DFT results

When ordered In$_{0.5}$Ga$_{0.5}$As$_{0.5}$Sb$_{0.5}$ [Pmm2, orthorhombic] is calculated with r2SCAN, the lattice constant a is 4.310 Å, the lattice constant b is 4.333 Å, the lattice constant c is 12.29 Å, the density is 5.518 g/cm³, the mean distance to the nearest neighbour is 2.622 Å and the shortest distance from Ga to its first shell of neighbours is 2.525 Å.
We ran PBEsol on Pd$_2$NiSn [Fm$\bar{3}$m, cubic] (with the lattice vectors of Pd$_2$AgSn) and found that its calculated band gap is 0.00 eV.
When PtPdSi$_4$ [P4/mmm, tetragonal] is calculated with MACE-MPA-0 (machine-learned potential), the volume is 16.5 Å³ per atom.
We ran TM on SrHfV$_2$O$_8$ [P$\bar{3}$m1, trigonal] and found that its volume is 15.5 Å³ per atom.
We ran evGW0@r2SCAN on NaInS$_2$ [I$\bar{4}$2d, tetragonal] and found that its calculated smallest direct gap is 3.817 eV.
When MnFe$_2$Ni [I4/mmm, tetragonal] (+2% (001) biaxial strain) is calculated with MEAM (force field) (remark: without LO-TO splitting), the highest zone-center phonon is 234 cm⁻¹.
We ran LDA on CaPd$_2$P$_2$ [P4/mmm, tetragonal] and found that its density of states within about 0.2 eV of the Fermi level is 0.343 states/eV per atom.
We ran PBEsol on Ca$_2$OS [R$\bar{3}$m, rhombohedral] and found that its electron effective mass is 0.46 electron masses.
We ran SG4 on ordered V$_5$In$_{0.5}$Ga$_{0.5}$ [C2/m, monoclinic] and found that its density of states within about 0.4 eV of the Fermi level is 0.996 states/eV per atom.
We ran PBEsol on Sc6CuAuIn4 [I4/mmm] (-3% biaxial strain in the (001) plane) and found that its volume is 20.0 Å³ per atom.
When Hf$_2$NbTiN$_4$ [Pmm2, orthorhombic] is calculated with HSE06, the density of states within about 0.2 eV of the Fermi level is 0.318 states/eV per atom.
When Nb$_5$VCN$_5$ [P3m1, trigonal] is calculated with HSE06, the density of states within about 0.4 eV of the Fermi level is 0.232 states/eV per atom.
We ran r2SCAN on Zr3Co6Al2In [Immm] and found that its formation energy is -0.42 eV per atom.
We ran vdW-DF-cx on In2Ga3AsBi4 [R3m] (on the lattice of In2Al3AsBi4) and found that its density of states within about 0.2 eV of the Fermi level is 0.171 states/eV per atom.
When HfRuI$_6$ [P$\bar{3}$1m, trigonal] (-1.5% (0001) biaxial strain) is calculated with PBEsol+DMFT, the largest lasting moment of a d shell in the paramagnet is 0.000 μB and the largest instantaneous moment of a d shell is 1.201 μB.
We ran vdW-DF-cx on Ba$_3$HfSn$_2$O$_9$ [P$\bar{3}$m1, trigonal] and found that its hole mass (harmonic mean over directions) is 1.115 m_e.
We ran N12 on CuInSe$_2$ [P3m1, trigonal] and found that its lowest optical phonon at the zone centre (negative if imaginary) is 22.92 cm⁻¹.
We ran WC on zinc-blende CaO and found that its volume is 17.4 Å³ per atom. Experiment gives CaO (Fm-3m) a volume of 13.95 Å³/atom (298 K, diffraction).
When ordered Al$_{0.5}$In$_{0.5}$GaO$_3$ [Cm, monoclinic] is calculated with SCAN (remark: doubtful), the hole mass (harmonic mean over directions) is 1.537 m_e.
When Ba$_3$P$_6$N$_8$O$_6$ [P$\bar{3}$, trigonal] is calculated with HSE06+BSE, the refractive index at 589 nm with excitons is 1.977.
We ran PET-OMat-S (machine-learned potential) on Mg2HfZrN4 [P2/m] (+2.4% biaxial strain in the (010) plane) and found that its volume is 11.9 Å³ per atom.
When CdNiC2O6 [R-3] (+1% biaxial strain in the (0001) plane) is calculated with HSE06, the calculated band gap is 5.07 eV.
We ran TASK on ZrHf2SSe5 [P3m1] (at 1.5 GPa) and found that its calculated band gap is 1.04 eV.
We ran PBEsol on ScNi$_2$Si$_2$ [I4/mmm, tetragonal] (remark: without LO-TO splitting) and found that its highest zone-center phonon is 474 cm⁻¹.